Computed values

Crystal, Space group, Case, Method, Remark, Result, lab value
AgNbO3, P4/mbm, +2% biaxial strain in the (001) plane, MACE-MPA-0 (machine-learned potential), -, strain energy E_s 9.003 meV atom⁻¹; direction-averaged in-plane stress σ_ip (positive for tension) 5.478 GPa, -
Pd₃Ga₂AlI₂, I4̄m2, -, PBE+D3(BJ), -, volume per atom 20.3 A^3/atom, -
SrZrAs₂, R3̄m, -, PET-MAD-S 1.6 (machine-learned potential), without LO-TO splitting, highest-frequency Γ mode without LO–TO splitting 209 cm^-1, -
Al₂PAs, P3m1, in the unit cell of Ga₂PAs, PET-OMAD-S (machine-learned potential), -, bulk elastic modulus 80 GPa, -
Zn₅S₃SeTe, Imm2, (001) plane strained biaxially by -1.5%, LAK, -, strain energy E_s 2.773 meV atom⁻¹; direction-averaged in-plane stress σ_ip (positive for tension) -1.387 GPa, -
ScGaO₃, C2/m, -, SevenNet-l3i5 (machine-learned potential), -, bulk elastic modulus 144 GPa, -
Pb2NiV2O8, P21/m, -, PBE+U, -, volume per atom 15.5 A^3/atom, -
tungsten trioxide, P4̄2₁m, -, DFT (LDA), -, formation energy from the elements -2.53 eV/atom, "WO3 (P21/c): formation enthalpy -842.9 kJ/mol, or -2.184 eV/atom"
MgZnO₂, P4̄m2, -, DFT (LDA), without LO-TO splitting, highest-frequency Γ mode without LO–TO splitting 554 cm^-1, -
Sc5AlIn2N8, P2, "-2.25% biaxial strain in the (001) plane, other dimensions held", DFT-PBE, -, directionally averaged hole effective mass (harmonic mean) 0.528 m0, -
SrFeCO2, P4/mmm, -, DFT-r2SCAN, doubtful: it includes the strain energy of another functional's geometry, formation energy from the elements -0.96 eV/atom, -
Ge7Si, Pmn21, -, GFN1-xTB (tight binding), -, volume per atom 24.0 A^3/atom, -
In₂NiF₄, I4/mmm, -, DFT-PBEsol, not the ground state, volume per atom 15.8 A^3/atom, -
WMoS₄, -, atomically thin sheet, PW91, doubtful: it includes the strain energy of another functional's geometry, formation energy from the elements -0.88 eV/atom, -
LiNbO3, C2/m, "+1% uniaxial strain along [010], other dimensions held", DFT (LDA), -, theoretical min. direct gap 3.627 eV, "unstrained LiNbO3 (R3c): smallest direct gap 3.9 eV (single crystal, 298 K, direct transition)"
HfZrS₄, -, "atomically thin sheet, uniaxial strain of +3% in the sheet plane, transverse to the shortest primitive vector", DFT-PBE, -, cell length a 3.650 angstrom; b-axis length 6.540 angstrom; ⟨d_NN⟩ 2.566 angstrom; distance between the outermost atomic planes 2.854 angstrom; minimum first-shell distance around Zr 2.573 angstrom; longest center-to-vertex distance in the Zr coordination polyhedron 2.607 angstrom, -
CsN₂, I4/mmm, -, DFT-r2SCAN, -, "near-Fermi-level density of states (DOS, window half-width ≈ 0.2 eV) 0.652 states/eV per atom; avg. Fermi velocity v_F 3.699 10⁵ m/s", -
glaserite-type K₃NaSe₂O₈, P3̄m1, "+3% strain along the [11̄00] axis, no transverse cell relaxation", DFT-r2SCAN, -, CBM effective mass 0.56 m0, -
La₂ScYO₆, P4/mmm, -, DFT (LDA), -, theoretical E_g 1.74 eV, -
In₂NAs, P3m1, -, DFT-PBEsol, -, mass per unit volume 6.231 g cm⁻³; ⟨d_NN⟩ 2.289 angstrom; cell length a 3.861 angstrom; lattice constant c 6.576 angstrom; ⟨d⟩ from the As site to its 4 NNs 2.570 angstrom, -
PtCo₇Si₄, Pmm2, -, DFT-PBEsol, -, cell length a 3.653 angstrom; b-axis length 4.826 angstrom; lattice constant c 7.454 angstrom; mass per unit volume 9.097 g cm⁻³; ⟨d_NN⟩ 2.301 angstrom, -
PbSi5C3Ge3, Pm, -, DFT-PBEsol, -, "near-Fermi-level density of states (DOS, window half-width ≈ 0.4 eV) 0.177 states/eV per atom", -
RbKMg2F6, Fm-3m, -, SevenNet-l3i5 (machine-learned potential), -, softest optical mode frequency at q = 0 (negative if unstable) 107.3 cm^-1, -
Pt₃S₃Te₂Se, -, "atomically thin sheet, isotropic in-plane strain of +2%", r2SCAN+rVV10, doubtful, E_vac − E_VBM 5.23 eV, -